Simulation summary

formula, space group, system, method, result, experiment
chalcopyrite SnBeAs2, -, +1% strain applied along the [110] axis, DFT (PBEsol), E(ε) − E(0) 0.767 meV per atom; longitudinal stress in uniaxial tension (+) or compression (−) 1.117 GPa, -
ZrS2, P-3m1, -, DFT-LDA, lowest optical-branch frequency at the BZ center (negative for an imaginary mode) 165.1 cm-1, -
ordered Ge0.25Si0.75O2, No. 65, (001) in-plane biaxial strain of +1.5%, PET-MAD-S 1.6 (machine-learned potential), E(ε) − E(0) 5.084 meV per atom; mean biaxial stress (tension positive) 6.423 GPa, -
Ni2CoB3, No. 63, -, MACE-MPA-0 (machine-learned potential), shear modulus (VRH average) 109.8 GPa; Young's modulus E in the Hill approximation 288.0 GPa; energy relative to the Amm2 ordering 3.991 meV per atom, -
Mn2AlC2, Cmmm, -, DFT (PBE), "near-Fermi-level density of states (DOS, window half-width ≈ 0.2 eV) 0.676 states/eV per atom; electron spin polarization in an energy window around E_F -1.61 %; maximum local spin moment 0.525 μB", -
TiSnPb2O6, No. 99, -, DFT (PBE), cell volume per atom 15 Å^3/atom, -
galena (PbS), Fm-3m, -, rev-vdW-DF2, cell volume per atom 26 Å^3/atom, volume = 26.15 Å³/atom (diffraction)
ZnMg2O3, No. 164, (11-20) in-plane biaxial strain of +0.5%, WC, computed band gap 3.0 eV, -
HfSnO3, No. 148, -, DFT-LDA, cell volume per atom 16 Å^3/atom, -
ordered PtS0.5Se1.5, -, "two-dimensional crystal, strained +2% along both in-plane axes", PET-OMAD-S (machine-learned potential), E(ε) − E(0) 7.220 meV per atom; average in-plane stress (tensile positive) 1.447 N/m, -
Al2ScLuO6, No. 121, -, PBEsol0, computed minimum direct energy gap 5.479 eV, -
FeCr3S8, R-3, -, DFT (PBEsol), magnetic moment 0.5 μB/atom, -